Compound & Symmetry & System & measured & Theory & Result \\
\hline
CdSSe$_4$ & Pmn2$_1$, #31 & under uniaxial strain of +0.8% in the [100] direction & - & r²SCAN+D3(BJ) & calculated lowest direct band-gap energy E$_{dir}$ 0.893 eV \\
MnZn4S5 & P3m1 & -0.8% biaxial strain in the (11-20) plane & - & MACE-MPA-0+D3(BJ) (machine-learned potential) & elastic strain energy 0.884 meV atom⁻¹; mean in-plane normal stress in the tension-positive convention -0.893 GPa \\
MgTaO3 & Pm-3m & - & - & CHGNet 0.3.0 (machine-learned potential) & lowest ω$_{opt}$(Γ) (< 0 if imaginary) -275.3 cm-1 \\
VCoSi & F-43m & -1% biaxial strain in the (001) plane & - & PBEsol & lowest ω$_{opt}$(Γ) (< 0 if imaginary) 306.6 cm-1 \\
RuSi$_2$ & Fm$\bar{3}$m, #225 & - & - & r²SCAN & atomic volume 15 A^3/atom \\
nickel monoxide & - & two-dimensional structure & - & PBEsol & magnetic moment 0.5 μB/atom \\
ZnSiO3 & Imm2 & started as Imm2 & ZnSiO3 (C2/c): volume = 11.05 Å³/atom (diffraction) & MACE-MPA-0 (machine-learned potential) & atomic volume 9 A^3/atom \\
SnGe & R$\bar{3}$m, #166 & +1% isotropic strain within the (0001) plane & - & PET-MAD-S 1.6 (machine-learned potential) & atomic volume 30 A^3/atom \\